When rhombohedral Sb is calculated with MS2, Reuss's bound, as under hydrostatic pressure, the bulk elastic modulus is 47 GPa. As measured, it has a bulk modulus of 39.7 GPa (298 K, high-pressure X-ray diffraction).
We ran PBE0 on Ca₄GdO(BO₃)₃ (Cm) and found that its bulk elastic modulus is 104 GPa.
We ran r2SCANh on hexagonal TiB₂ and found that its bulk elastic modulus is 269 GPa. Experimentally, it has a bulk modulus of 244 GPa.
When Bi4Si3O12 (I-43d) is calculated with revPBE, the bulk elastic modulus is 42 GPa.
When B1 ZrC is calculated with r²SCAN, the bulk elastic modulus is 231 GPa. Measurements on it find a bulk modulus of 223 GPa (cubic, polycrystal, 293 K).
We ran r2SCAN0, Reuss's bound, as under hydrostatic pressure on InVO₄-III and found that its bulk elastic modulus is 89 GPa. Measurements on it find a bulk modulus of 69 GPa (CrVO4-type).
When strontianite (SrCO₃) is calculated with BLYP, Reuss's bound, as under hydrostatic pressure, the bulk elastic modulus is 52 GPa. When it is measured, the bulk modulus is 59 GPa (strontianite (aragonite type), single crystal, 298 K, adiabatic, from single-crystal stiffnesses, Brillouin spectroscopy).
When Ni₂SiO₄ (Fd3̄m) is calculated with HSE, the bulk elastic modulus is 223 GPa. When Ni2SiO4 (Fd-3m) is measured, the bulk modulus is 214 GPa (spinel, powder, static compression XRD).
When YAlO3 (Pnma) is calculated with B3LYP, the bulk elastic modulus is 201 GPa. Experiment gives it a bulk modulus of 192 GPa (GdFeO3-type perovskite, isothermal, from high-pressure compression).
We ran BEEF-vdW, Reuss's bound, as under hydrostatic pressure on monoclinic ZrO₂ and found that its bulk elastic modulus is 174 GPa. Experimentally, ZrO2 (P21/c) has a bulk modulus of 187 GPa (single crystal, average of single-crystal elastic constants from Brillouin scattering).
We ran PBE, Reuss's bound, as under hydrostatic pressure on ReB₄ (P6₃/mmc) and found that its bulk elastic modulus is 301 GPa.
When rock-salt VN (Fm3̄m) is calculated with HSE06+D3, the bulk elastic modulus is 290 GPa. When VN (B1, Fm-3m) is measured, the bulk modulus is 268 GPa (film on MgO substrate, may not reflect bulk value).
When Fe2P (P-62m) is calculated with PBE0, the bulk elastic modulus is 114 GPa. In experiments on it, the bulk modulus is 165 GPa (powder).
When beta-K₂SO₄ is calculated with B3LYP, the bulk elastic modulus is 27 GPa.
When smithsonite (ZnCO₃) (R3̄c) is calculated with SCAN, the bulk elastic modulus is 138 GPa. When it is measured, the bulk modulus is 124 GPa (compression equation of state).
When B3 BeTe is calculated with DFT-LDA, the bulk elastic modulus is 64 GPa. Measurements on it find a bulk modulus of 66.8 GPa (zinc blende (B3), powder, 300 K).